DFT results

KYbSe₂ in #194
functional: SevenNet-0 (machine-learned potential)
remark: doubtful: it relaxed to a cell whose proportions differ from the given one's by over 8%
enthalpy of formation: -1.3 eV per atom

Rb2CuAuC4 in P4/mmm, 3 + 3 superlattice
functional: DFT-r2SCAN
mass per unit volume: 3.894 g/cm³
⟨dNN⟩: 1.906 Å
unit-cell edge length a: 4.498 Å
lattice parameter c: 30.32 Å
mean bond length at the Au site for 2-fold coordination: 1.977 Å
mean bond length at the Cu site for 2-fold coordination: 1.833 Å

CV₂ in #164
functional: DFT-HSE06
remark: doubtful: the average over energy may be far from the value at the Fermi level itself, and can even change the other way
D(E) averaged from about 0.4 eV below to about 0.4 eV above EF: 0.350 states/eV per atom

La₂Au₂AlInGa₄ in #25, 2 + 2 superlattice
functional: DFT-r2SCAN
mass per unit volume: 8.507 g/cm³
⟨dNN⟩: 2.707 Å
unit-cell edge length a: 4.376 Å
unit cell dimension b: 4.387 Å
lattice parameter c: 22.21 Å
mean bond length at the In site for 4-fold coordination: 2.719 Å

LaYRh2In4 in Amm2, 1 + 1 superlattice
functional: DFT-PBEsol
D(E) averaged from about 0.4 eV below to about 0.4 eV above EF: 0.517 states/eV per atom

Nb₃Te in #223
functional: HSEsol
V/N: 18 Å³/atom

TiPtPdAu in I-4m2
functional: RPA@PBEsol
remark: doubtful: it includes the strain energy of another functional's geometry
enthalpy of formation: -0.7 eV per atom

hexagonal La₂O₃ in #164
functional: DFT-PBEsol
V/N: 16 Å³/atom
observed: La2O3 (Ia-3): volume 18.62 Å³/atom (diffraction)